Calculations on trigonal Pt₃MoSe₂Te₆ (space group #156) with SCAN+rVV10 yield a volume of 24.4 Å³/atom. Calculations on monoclinic Zr₃Ti₆CN₂ (space group #12) with r2SCAN yield a volume of 15.4 Å³/atom. Calculations on rhombohedral CaNi₄O₈ (space group #166) (-1% uniaxial strain parallel to [0001]) with PBEsol yield a volume of 11.6 Å³/atom. With PBEsol, we obtain for monoclinic Co₂SbAsS₂ (space group #4) (+2% uniaxial strain parallel to [001]) a volume of 15.1 Å³/atom. Calculations on monoclinic RbNaZnS₂ (space group #15) with PET-OMat-S+D3(BJ) (machine-learned potential) yield a volume of 24.9 Å³/atom. Calculations on Cr3Si (space group Fm-3m) (+1.6% uniaxial strain along [001]) with r2SCAN (remark: doubtful) yield a volume of 12.1 Å³/atom. In experiments on unstrained Cr3Si (Pm-3n), the volume is 11.81 Å³/atom (diffraction). With OFR2, we obtain for rhombohedral Lu₂In₂GaN₅ (space group #166) a volume of 12.2 Å³/atom. Calculations on trigonal ordered In₀.₅Ga₀.₅S₀.₂₅Te₀.₇₅ (space group #156) (under biaxial strain of -1.5% in the (0001) plane) with HSE06+D3(BJ) yield a volume of 28.4 Å³/atom. Calculations on LuRh2PtB (space group P4/mmm) with PBEsol+U yield a volume of 14.4 Å³/atom. With r2SCAN, we obtain for orthorhombic SrLaNaSSe₂ (space group #63) a volume of 27.6 Å³/atom. Calculations on monoclinic Ca₃Al₂GaSi₂NbO₁₄ (space group #5) with r2SCAN yield a volume of 12.0 Å³/atom. With r2SCAN, we obtain for tetragonal Ti₄IrZn (space group #123) a volume of 15.7 Å³/atom. Calculations on InGa2AlAs4 (space group R3m) with PBEsol yield a volume of 24.1 Å³/atom. Calculations on cubic Ni₆BSn₂ (space group #225) with AM05 yield a volume of 11.8 Å³/atom. Calculations on hexagonal cesium dibromoiodate(I) (CsIBr₂) (space group #194) with BEEF-vdW (remark: doubtful: it relaxed to a cell whose proportions differ from the given one's by over 8%) yield a volume of 64.4 Å³/atom. With SOGGA, we obtain for tetragonal ordered BeS₀.₅Se₀.₅ (space group #115) a volume of 15.4 Å³/atom. Calculations on PtCu2Zn3 (space group P4/mmm) with PBEsol yield a volume of 12.9 Å³/atom. With PBEsol, we obtain for trigonal RbCu₃OSe (space group #156) a volume of 22.6 Å³/atom. Calculations on In2Al2PAs3 (space group Pmm2) with HSE06 yield a volume of 24.8 Å³/atom. With MACE-MPA-0 (machine-learned potential), we obtain for MgTe (space group F-43m) a volume of 34.1 Å³/atom. As measured, MgTe (P63mc) has a volume of 33.00 Å³/atom (diffraction). Calculations on orthorhombic K₂Li₄BiAs (space group #25) with PBEsol yield a volume of 25.6 Å³/atom. With HISS+SOC, we obtain for orthorhombic TiTaNi₂Si₂ (space group #38) a volume of 13.3 Å³/atom. Calculations on triclinic ordered AuAlSe₁.₅S₀.₅ (space group #1) with r2SCAN yield a volume of 21.4 Å³/atom. Calculations on CdMg3S3Se (space group Pmm2) with WC yield a volume of 24.3 Å³/atom. Calculations on layered hexagonal MgMoN₂ (+1.6% uniaxial strain parallel to [112̄0]) with PBEsol yield a volume of 9.6 Å³/atom. In the lab, unstrained MgMoN2 (P63/mmc) shows a volume of 9.68 Å³/atom (298 K, diffraction). Calculations on orthorhombic BeCd₄SSe₄ (space group #44) with r2SCAN yield a volume of 25.5 Å³/atom. Calculations on Ba2CuZn (space group R3m) (at 4.5 GPa) with SevenNet-l3i5 (machine-learned potential) (remark: doubtful: it relaxed to a cell whose proportions differ from the given one's by over 8%) yield a volume of 29.7 Å³/atom. With r2SCAN, we obtain for monoclinic Ni₄AgSb (space group #12) a volume of 13.0 Å³/atom. With r2SCAN, we obtain for trigonal MgZn₅S₄Se₂ (space group #156) (under biaxial strain of -1% in the (0001) plane) a volume of 20.8 Å³/atom. Calculations on In2O3 (space group Pbcn) with LDA yield a volume of 12.2 Å³/atom. In experiments on In2O3 (R-3c), the volume is 12.61 Å³/atom (diffraction). With LDA, we obtain for trigonal CuAsSe (space group #164) a volume of 20.8 Å³/atom. Measurements on CuAsSe (Pbcn) find a volume of 21.29 Å³/atom (diffraction). With WC, we obtain for rhombohedral CaMg₂WO₆ (space group #146) a volume of 11.5 Å³/atom.